Computed values

* Ru2In3Pb (No. 53): r²SCAN V/N 21.7 Å^3/atom
* scandium bismuthide (No. 198): mBEEF V/N 25.5 Å^3/atom
* ordered C3Ge1.5Si2.5 (No. 160): PET-OMAD-S (machine-learned potential) V/N 12.5 Å^3/atom
* Ti4W5 (No. 164): r²SCAN V/N 16.0 Å^3/atom
* KBaHgSb (No. 129): MACE-MPA-0+D3(BJ) (machine-learned potential) V/N 34.9 Å^3/atom
* FePt3Cu2 (No. 123): SOGGA V/N 13.2 Å^3/atom
* MnPtCu2 (No. 123), 10 GPa: vdW-DF V/N 13.4 Å^3/atom
* Ag2CdGeTe3S (No. 8), ordered, space group Cm, 67% unlike pairs: HSE06 V/N 29.8 Å^3/atom
* HfZr2Pt4Ge4 (No. 71), 8 GPa: PET-OMat-S (machine-learned potential) V/N 16.7 Å^3/atom
* BeHg4Se3Te2 (No. 44): SevenNet-l3i5 (machine-learned potential) V/N 30.1 Å^3/atom
* C11H7N (No. 4), +1.5% (001) biaxial strain: PET-MAD-S 1.6+D3(BJ) (machine-learned potential) V/N 10.3 Å^3/atom; vs measured: unstrained C11H7N (P21): volume 10.20 Å³/atom (100 K, diffraction)
* Ag3SiTe4 (No. 31): PBEsol V/N 29.3 Å^3/atom